Calculated properties

Ga2AlP3 [P3m1, No. 156] / PBE / volume 21.2 Å³/atom
rock-salt YSb [Fm-3m] / PBEsol / longitudinal speed of sound in a polycrystal 4.325 km/s / transverse speed of sound in a polycrystal 2.450 km/s / elastic Debye temperature 265.2 K
rock-salt LiH, under an applied pressure of 5 GPa / PBEsol / volume 7.0 Å³/atom; vs experimental value: LiH (Fm-3m) at ambient pressure: volume = 8.16 Å³/atom (diffraction)
Au [Fm-3m] / PBE / bulk modulus 146 GPa; vs experimental value: bulk modulus = 169 GPa (298 K)
MgGeN2 [R3m, No. 160], biaxially strained by +2.4% in the (0001) plane / PBEsol on HSE06 bands + SOC / electron mobility at 300 K (mean over directions) 640.4 cm²/(V s) / electron mobility at 300 K (in the strained plane, on average) 678.8 cm²/(V s) / electron mobility at 300 K (normal to the strained plane) 563.5 cm²/(V s)
AuCu3-type YPt3 / PBEsol / phonon-limited resistivity at 300 K 14.2 μΩ cm
GaAlSb2 [P-4m2], +0.75% biaxial strain in the (001) plane / PBEsol / strain normal to the (001) plane -0.729 %
GaAl2Sb2As [I-4m2, No. 119] / GW (G0W0 from PBEsol) / theoretical band gap 1.04 eV